PBE+D3 gives ZnWO₄ in P2/c, No. 13 a high-frequency dielectric constant ε_∞ of 5.28.

r²SCAN predicts that Th₇Rh₃ in P6₃mc, No. 186 has a net magnetization of 0.0 μB per atom.

r2SCAN+D3 predicts that orthopyroxene MnGeO₃ (remark: D3 may have made this false; in its own antiferromagnetic order) has a net magnetization of 0.0 μB per atom.

r²SCAN predicts that antifluorite K₂Se has a lattice constant a of 7.688 Å. Experimentally, K2Se (Fm-3m) has a = 7.692 Å (antifluorite).

GGA-PBEsol predicts that β-MnS in F4̄3m, No. 216 has a volume of 19 Å³ per atom. As measured, MnS (F-43m) has a volume of 21.95 Å³/atom (diffraction).

GGA-PBE predicts that Li₂Pt₃B in P4₃32, No. 212 has a volume of 13 Å³ per atom. Experimentally, it has a volume of 12.84 Å³/atom (diffraction).

r2SCAN+rVV10 gives D024 ZrPd3 in P63/mmc a volume of 16 Å³ per atom. In the lab, it shows a volume of 15.74 Å³/atom (diffraction).

vdW-DF2, Reuss's bound, as under hydrostatic pressure predicts that α-Li₂IrO₃ in C2/m, No. 12 has a bulk modulus K of 103 GPa. When it is measured, the bulk modulus is 106 GPa (single crystal, synchrotron single-crystal XRD to 3.8 GPa).